{"formula": "calcite-type NiCO3", "case": "opposite spins on successive (10-10) layers", "xc": "DFT (PBE)", "volume [Å^3/atom]": 9.2, "expt.": "NiCO3 (R-3c): volume = 8.98 Å³/atom (diffraction)"}
{"formula": "Hf2WMoN4", "sg": "C2/m", "case": "-1.2% uniaxial strain along [010]", "xc": "PET-OMat-S (machine-learned potential)", "volume [Å^3/atom]": 10.9}
{"formula": "WCu", "sg": "R-3m", "xc": "SevenNet-l3i5 (machine-learned potential)", "volume [Å^3/atom]": 14.5}
{"formula": "PtLi", "sg": "P-6m2, #187", "xc": "r2SCAN meta-GGA", "volume [Å^3/atom]": 13.7, "expt.": "volume = 13.62 Å³/atom (diffraction)"}
{"formula": "SnSiO4", "sg": "Pc", "case": "+1.5% biaxial strain in the (001) plane", "xc": "PET-OMAD-S (machine-learned potential)", "volume [Å^3/atom]": 17.6}
{"formula": "FeNi3", "sg": "R-3m, #166", "case": "biaxially strained by +1% in the (11-20) plane", "xc": "EAM (force field)", "volume [Å^3/atom]": 10.9, "expt.": "unstrained FeNi3 (Pm-3m): volume = 11.14 Å³/atom (diffraction)"}
{"formula": "CdSnF6", "sg": "R-3", "xc": "revPBE", "volume [Å^3/atom]": 16.5, "expt.": "volume = 15.06 Å³/atom (diffraction)"}
{"formula": "Al2InYN4", "sg": "P4/mmm, #123", "xc": "DFT (PBEsol)", "volume [Å^3/atom]": 11.3}
{"formula": "Ta2WMoP4", "sg": "Pmm2", "case": "+1% uniaxial strain along [100]", "xc": "PET-OMAD-S (machine-learned potential)", "volume [Å^3/atom]": 14.8}
{"formula": "MoRu5", "sg": "P-3m1, #164", "xc": "DFT (PBEsol)", "volume [Å^3/atom]": 13.7}
{"formula": "2H-WS2", "xc": "DFT-LDA", "volume [Å^3/atom]": 17.2, "expt.": "volume = 17.68 Å³/atom (diffraction)"}
{"formula": "SnSi3O8", "sg": "P3m1, #156", "xc": "SevenNet-l3i5 (machine-learned potential)", "volume [Å^3/atom]": 19.8}
{"formula": "Mo3NaSe3", "sg": "P63/m, #176", "case": "biaxially strained by -0.5% in the (11-20) plane", "xc": "DFT (PBE)", "volume [Å^3/atom]": 21.6}
{"formula": "LaH2F", "sg": "P6/mmm, #191", "xc": "DFT (PBE)", "volume [Å^3/atom]": 17.7}
{"formula": "Li2K4AsP", "sg": "Amm2, #38", "case": "biaxially strained by -1.5% in the (001) plane", "xc": "PET-OMAD-S+D3(BJ) (machine-learned potential)", "volume [Å^3/atom]": 26.0}
{"formula": "beta-tridymite SiO2", "sg": "P63/mmc", "case": "-1.2% biaxial strain in the (0001) plane", "xc": "PET-OMat-S+D3(BJ) (machine-learned potential)", "volume [Å^3/atom]": 16.9, "expt.": "unstrained SiO2 (P63/mmc): volume = 15.23 Å³/atom (diffraction)"}
{"formula": "Cd2BaP2", "sg": "P-3m1, #164", "case": "biaxially strained by -1.6% in the (0001) plane", "xc": "CHGNet 0.3.0 (machine-learned potential)", "volume [Å^3/atom]": 26.0}
{"formula": "HfSSe", "sg": "P3m1, #156", "xc": "rev-vdW-DF2", "volume [Å^3/atom]": 23.4}
{"formula": "rutile VO2", "xc": "DFT (PBE)", "volume [Å^3/atom]": 9.9, "expt.": "volume = 9.77 Å³/atom (diffraction)"}
{"formula": "Ni3Co3Fe2", "sg": "P4mm, #99", "xc": "LAK", "volume [Å^3/atom]": 11.6}
{"formula": "zinc-blende InP", "sg": "F-43m", "xc": "PET-OMAD-S (machine-learned potential)", "volume [Å^3/atom]": 25.4, "expt.": "volume = 25.27 Å³/atom (diffraction)"}
{"formula": "zircon (ZrSiO4)", "case": "biaxially strained by +1.5% in the (100) plane", "xc": "r2SCAN meta-GGA", "volume [Å^3/atom]": 11.2, "expt.": "unstrained ZrSiO4 (I41/amd): volume = 10.86 Å³/atom (diffraction)"}
{"formula": "T-phase FeBiO3", "case": "pressure: 2 GPa", "xc": "rev-vdW-DF2", "volume [Å^3/atom]": 12.8, "expt.": "FeBiO3 (R3c) at ambient pressure: volume = 12.40 Å³/atom (10 K, diffraction)"}
{"formula": "Al2NP", "sg": "P3m1, #156", "xc": "PET-OMAD-S+D3(BJ) (machine-learned potential)", "volume [Å^3/atom]": 14.6}